Computed values

MS-B86bl run on beta-AgMgSb [P4/nmm, tetragonal] finished: cell volume per atom = 22.2 Å3/atom; vs observed: AgMgSb (I-4c2): volume 22.27 Å³/atom (diffraction)